First-principles data

[PBE0] tin zirconium titanium oxide Sn2ZrTiO6 [R3m], Hf at the Zr position (HfZr), 1 of 4 replaced: computed largest spacing between adjacent energy levels near the Fermi level = 3.923 eV, computed HOMO-LUMO gap = 3.923 eV
[DFT-LDA] Cd3S2Se [P3m1], Cl at the Se position (ClSe) (site 2 of 2), 16.7% Cl-doped: computed largest spacing between adjacent energy levels near the Fermi level = 0.495 eV, computed HOMO-LUMO gap = 0.000 eV
[HSE06@PBE] GeSi2N4 [I-42d]: computed largest spacing between adjacent energy levels near the Fermi level = 4.610 eV, computed HOMO-LUMO gap = 4.610 eV
[HSE03] rutile-type silicon dioxide: computed largest spacing between adjacent energy levels near the Fermi level = 6.580 eV, computed HOMO-LUMO gap = 6.580 eV [measured: optical gap 8.75 eV (single crystal, 290 K, optical absorption threshold)]
[DFT-LDA] ordered ZnSe0.5Te0.5 [R3m], neutral Zn antisite on the Se site (ZnSe), 28 atoms/cell: computed largest spacing between adjacent energy levels near the Fermi level = 0.534 eV, computed HOMO-LUMO gap = 0.000 eV [measured: undoped ZnSe0.5Te0.5 (alloy, F-43m): band gap 2.3 eV]
[PBE0@PBE] ferroelectric lithium metatantalate, Nb at the Ta position (NbTa), 1 of 8 replaced: computed largest spacing between adjacent energy levels near the Fermi level = 6.278 eV, computed HOMO-LUMO gap = 6.278 eV [measured: undoped LiTaO3 (R3c): band gap 4.7 eV]
[rSCAN] chalcopyrite magnesium silicon arsenide, P at the As position (PAs), 1 of 16 replaced: computed largest spacing between adjacent energy levels near the Fermi level = 1.498 eV, computed HOMO-LUMO gap = 1.498 eV [measured: undoped MgSiAs2 (I-42d): band gap 1.83 eV]
[PBE+D3(BJ)] K2CuAs [Cmcm]: computed largest spacing between adjacent energy levels near the Fermi level = 1.023 eV, computed HOMO-LUMO gap = 1.023 eV